First-principles data

PET-OMAD-S (machine-learned potential) predicts that SiSn3 (space group P-4m2) has a bulk modulus of 47 GPa.

PBE+D4 gives a neutral Ga-on-Al antisite (site 3 of 5) in GaAl5P6 (space group P1) (48-atom cell, from the pure elements) (remark: doubtful: it includes the strain energy of another functional's geometry) a defect formation energy of 0.39 eV.

DFT-PBE predicts that a (11-20)-oriented HgMgS2 surface (space group R3m) (thickness t = 8.3 Å) has an electron affinity of 4.41 eV.

RPBE gives a (010)-oriented NiSi3TiZr surface (space group Amm2) (thickness t = 3.7 Å) a work function of 3.80 eV.

hybrid DFT (HSE06) gives the point defect I_{Te} in manganese monotelluride (space group Cmcm) (sublattice concentration 1/16) a net spin moment of the cell of 0.000 μB and a largest spin moment on one atom of 4.348 μB.

DFT (r2SCAN) gives the point defect Te_{Bi}^{×} in a sheet of BiSbTe3 (supercell of 20 atoms) (remark: doubtful) a work function of 4.71 eV.

DFT-PBEsol predicts that AgAuCuSn (space group F-43m) has a density of states within about 0.4 eV of the Fermi level of 0.245 states/eV per atom and an energy of mixing from Cu2AgSn and Au2AgSn in the Fm-3m structure of 29.93 meV/atom.

revPBE gives the (010) surface of TiVSi4 (space group Amm2) (5.2 Å film) a work function of 4.20 eV.

DFT-PBE predicts that the (100) surface of NiSi2 (space group I4/mcm) (5.5 Å film) (remark: doubtful: it includes the strain energy of another functional's geometry) has a surface energy of 1.14 J/m².

DFT-PBEsol gives an isolated sheet of Nb3S3SeTe2 a mean distance to the nearest neighbour of 2.540 Å, a height between the outermost atoms of 3.470 Å, a lattice constant a of 5.928 Å, a mean distance from Se to its 3 nearest neighbours of 2.594 Å and a mean distance from Te to its 3 nearest neighbours of 2.803 Å.

PBE0 predicts that the point defect I_{Se} (site 1 of 4) in MoSe8W3 (space group P-6m2) (sublattice concentration 1/24) has a computed widest gap near the Fermi level of 0.621 eV and a computed gap between filled and empty levels of 0.000 eV.

AM05 gives Hf4ZrTi2IrSi8 (space group Pm) (remark: doubtful: it includes the strain energy of another functional's geometry) an energy of mixing from Hf4Ti3IrSi8 and Hf4Zr3IrSi8 in the Pm structure of -0.614 meV/atom.

In the lab, PdSe2 (puckered pentagonal layered, Pbca) shows a work function of 4.88 eV (film, 20 layers, Kelvin probe force microscopy). DFT-PBEsol predicts that a (001)-oriented pyrite-type palladium diselenide surface (thickness t = 9.5 Å) has a work function of 4.80 eV.

optB88-vdW gives a (001) slab of niobium monohydride (t ≈ 8 Å, outermost H atoms replaced with Br) a density of states within about 0.2 eV of the Fermi level of 1.062 states/eV per atom.

DFT-PBEsol gives the point defect V_{Si}^{×} (site 1 of 4) in HfSi4Ti3 (space group Pm) (relative to the pure elements, supercell of 32 atoms) a defect formation energy of 2.99 eV.

DFT-PBEsol predicts that the (101) surface of TaP4 (space group P4/mmm) (8.1 Å film) has a work function of 4.68 eV.